Calculated properties

Crystal; Space group; System; Method; Result; expt.
SnSSe; P3m1, trigonal; neutral Se on the Sn site (SeSn) (site 1 of 2), 24-atom cell; optB88-vdW; "calculated largest gap near EF 0.576 eV; calculated energy gap between occupied and unoccupied states 0.576 eV"; SnSSe (alloy, P-3m1): band gap = 1.59 eV (nanostructure, diffuse reflectance)
ordered BaZr0.5Ti0.5O3; Fm-3m, cubic; substitutional N impurity at the O site (NO), 16.7% N; mBJ; "calculated largest gap near EF 1.040 eV; calculated energy gap between occupied and unoccupied states 0.000 eV"; undoped BaZr0.5Ti0.5O3 (alloy, Pm-3m): band gap = 3.3 eV (diffuse reflectance)
HfAl2MgO6; Imm2, orthorhombic; substitutional Bi impurity at the Mg site (BiMg), 1 in 4; HSE06@PBE; "calculated largest gap near EF 3.463 eV; calculated energy gap between occupied and unoccupied states 1.102 eV; cell spin magnetic moment 1 μB; maximum site-projected spin moment 0.216 μB"; -
GaB2Al3N6; P31m; -; HSEsol; "calculated largest gap near EF 5.279 eV; calculated energy gap between occupied and unoccupied states 5.279 eV"; -